Simulation summary

- monoclinic Cu9 Sc5 Se12 (P2): r2SCAN+rVV10 V/N 19.3 A^3/atom
- LiHg2Cd4Ga (I4/mcm): DFT-r2SCAN V/N 21.4 A^3/atom
- 2H-tantalum disulfide: optB86b-vdW V/N 19.6 A^3/atom; vs lab value: volume = 19.18 Å³/atom (diffraction)
- tetragonal Ge1 La2 S1 (I41/amd): DFT-r2SCAN V/N 28.4 A^3/atom
- trigonal Ba1 Bi1 Mg2 Sb1 (P3m1): DFT-r2SCAN V/N 33.4 A^3/atom
- CuBS2 (Pna21): r2SCAN+rVV10 V/N 14.0 A^3/atom
- NaNbO3 (R3m): DFT-r2SCAN V/N 12.5 A^3/atom; vs lab value: NaNbO3 (Pbcm): volume = 11.89 Å³/atom (diffraction)
- orthorhombic B3 Ge1 (Imma): DFT-r2SCAN V/N 10.6 A^3/atom
- orthorhombic As1 B1 O3 (P212121): HSE06+D3 V/N 12.8 A^3/atom
- monoclinic Ba1 F1 Te1 (P21/c): DFT-r2SCAN V/N 30.4 A^3/atom
- GdBiTi2O7 (P21): r2SCAN+U V/N 12.2 A^3/atom
- cubic lanthanum gallium garnet (Ia-3d): DFT-HSE06 V/N 12.7 A^3/atom
- orthorhombic ordered Mg0.2Zn0.8O (Imm2): DFT-r2SCAN V/N 11.8 A^3/atom
- triclinic Bi3 F16 Rb4 Sb1 (P1), non-spin-polarized: DFT-r2SCAN V/N 16.7 A^3/atom
- orthorhombic O8 Pt2 Sn1 Zn2 (Pnnm), non-spin-polarized: DFT-r2SCAN V/N 11.3 A^3/atom
- Cu3TaTe3Se (R3m): r2SCAN+rVV10 V/N 24.9 A^3/atom
- MgCdSnGeP4 (I-4): DFT-HSE06 V/N 23.7 A^3/atom
- cubic Ca4 H12 Li1 Ni3 (Im-3m): DFT-r2SCAN V/N 8.8 A^3/atom
- orthorhombic Ba3 Si1 Te5 (Pnma): r2SCAN+rVV10 V/N 37.0 A^3/atom
- Ga2Al3SI9 (P1): DFT-r2SCAN V/N 42.9 A^3/atom
- monoclinic Ca1 Ge2 Tc2 (C2/m): DFT-PBEsol V/N 17.9 A^3/atom
- rhombohedral Ba2 O8 Pd3 (R-3m): DFT-r2SCAN V/N 15.2 A^3/atom
- tetragonal ordered Ge0.25Si0.75 (P-4m2): r2SCAN+rVV10 V/N 20.6 A^3/atom
- Sc4MgB6 (Cmmm): DFT-r2SCAN V/N 12.3 A^3/atom